Calculated properties

Crystal  Space group  Case  Theory  Work function [eV]  experimental value
MnB  I41/amd  (110) surface  r²SCAN  4.82  -
TlRhSe2  R-3m  (0001) surface  r²SCAN  3.13  -
NbGe2 (131)  Cmcm, #63  -  r²SCAN  4.46  -
TaW2B (130)  Cmcm, #63  -  r²SCAN  4.73  -
BaMgBe4 (0001)  P6/mmm, #191  -  GGA-PBEsol  1.84  -
C40 TaSi2  P6222  (22-43) surface  r2SCAN+rVV10  4.53  TaSi2 (P6222): work function 4.71 eV (298 K)
CoCu2Ga2 (110)  I4/mmm, #139  -  r²SCAN  4.78  -
ScHfAu2 (331)  Fm-3m, #225  -  r²SCAN  3.61  -
LiTi6N7 (12-32)  R-3, #148  -  r²SCAN  2.96  -
NbSe2  R-3m  (0001) surface  r2SCAN+D4  5.07  NbSe2 (P63/mmc): work function 5.9 eV
Sc2SiBSe (0001)  P-6m2, #187  -  r²SCAN  5.03  -
TiNbO4 (100)  I4_1md, #109  -  r²SCAN  4.48  -
NaCd4O4 (310)  I4/m, #87  -  GGA-PBEsol  3.44  -
La4IrO7 (100)  C2/m, #12  -  r²SCAN  1.36  -
kagome metal CsTi3Bi5 (0001)  -  -  r2SCAN+rVV10  2.41  -
Y2NbC2 (10-14)  P-3m1, #164  -  r2SCAN+rVV10  3.45  -